Calculated properties

## RbYS₂ (R3̄m)
HSE06@PBE results
calculated minimum direct energy gap: 4.111 eV

## CaPbTi₂O₆ (P4mm)
hybrid DFT (HSE06) results
calculated minimum direct energy gap: 3.938 eV

## BaSnF₆ (R3̄)
HSE06@PBE results
calculated minimum direct energy gap: 7.875 eV

## 2H-WS2 (P63/mmc), -1.5% biaxial strain in the (0001) plane
GW (G₀W₀@PBE) results
calculated minimum direct energy gap: 2.455 eV
experiment: unstrained WS2 (P63/mmc): smallest direct gap 2.0 eV (300 K, A exciton transition energy, exciton binding not added)

## Cd₃Ga₂SiO₈ (Cm)
HSE06@PBE results
calculated minimum direct energy gap: 2.314 eV

## cubic ZrO2 (Fm-3m)
GW (G₀W₀@LDA) results
calculated minimum direct energy gap: 5.233 eV
experiment: ZrO2 (monoclinic, P21/c): smallest direct gap 5.3 eV (electron energy loss spectroscopy)

## KBaZrNbO₆ (F4̄3m), +1.6% (001) biaxial strain
HSE06@PBE results
calculated minimum direct energy gap: 4.121 eV

## ScNbO₄ (P4̄m2), at a pressure of 6 GPa
DFT (PBEsol) results
calculated minimum direct energy gap: 2.235 eV
experiment: ScNbO4 (monoclinic wolframite-type, P2/c) at ambient pressure: band gap 4.8 eV (powder, UV-vis diffuse reflectance)

## MgSc₂S₄ thiospinel
DFT (r2SCAN) results
calculated minimum direct energy gap: 1.996 eV
experiment: band gap 3.0 eV (powder, 300 K, optical)

## Sc₂AlGaO₆ (R3), +2.4% (0001) biaxial strain
hybrid DFT (HSE06) results
calculated minimum direct energy gap: 5.634 eV

## Sn2S3Se, sheet
PBE0@PBE results
calculated minimum direct energy gap: 2.596 eV

## 4H-GeC (P6₃mc), +1% (0001) biaxial strain
hybrid DFT (HSE06) results
calculated minimum direct energy gap: 4.077 eV

## Hf3SnO8 (I-42m)
HSE06@PBE results
calculated minimum direct energy gap: 5.351 eV

## Na₂SeO (P6̄m2), at a pressure of 10 GPa
BLYP results
remark: doubtful: the gap is so narrow that the bands may be crossed or inverted
calculated minimum direct energy gap: 0.054 eV

## B2NP (P-6m2)
rev-vdW-DF2 results
calculated minimum direct energy gap: 0.583 eV

## InGaO₃ (C2/m), at a pressure of 4 GPa
HSE06@PBE results
calculated minimum direct energy gap: 3.236 eV
experiment: InGaO3 (β-Ga2O3 type, C2/m) at ambient pressure: band gap 3.3 eV (approximate)